DFT results

HfxTi1−xO2 (x = 0.75) in P2_1/c, substitutionally disordered alloy by HSE → calculated band gap 4.41 eV
TaMnTe4 in C2/m by r²SCAN+rVV10 → calculated band gap 0.00 eV
CaxSr1−xV4O9 (x = 0.5) in P4/n, substitutionally disordered alloy by HSE → calculated band gap 3.98 eV
Bi2Sc in I4/mmm by r²SCAN+rVV10 → calculated band gap 0.00 eV
Cu2Cd0.917Mg0.083SiSe4 in Pmn2_1, substitutionally disordered alloy by HSE → calculated band gap 1.61 eV
YInO3 in Ia-3, substitutionally disordered alloy by HSE → calculated band gap 3.82 eV [lab value: undoped YInO3 (P63cm): band gap 3.8 eV (powder, diffuse reflectance edge)]
Zn0.629Pb0.371Se in F-43m, random alloy by HSE (remark: The cell didn't keep the structure that is given, since its atoms moved up to 1.5 Å from their sites and it was strained by 8%, so its values are those of a distorted form) → calculated band gap 1.88 eV
V1.5Nb0.5O5 in C2/c, random alloy by HSE → calculated band gap 2.94 eV
NixMg1−xMoO4 (x = 0.875) in P2/c, substitutionally disordered alloy by HSE → calculated band gap 3.32 eV
BxPd1−xN (x = 0.967) in P6_3/mmc, substitutionally disordered alloy by HSE (remark: The cell didn't keep the structure that is given, since its atoms moved up to 1.3 Å from their sites, the atoms of one kind of site moved 0.32 Å together and it was strained by 11%, so its values are those of a distorted form) → calculated band gap 2.04 eV
LaxSc1−xVO4 (x = 0.875) in I4_1/amd, substitutionally disordered alloy by HSE → calculated band gap 4.48 eV
Ge0.929Si0.071O2 in P42/mnm, random alloy by HSE → calculated band gap 3.92 eV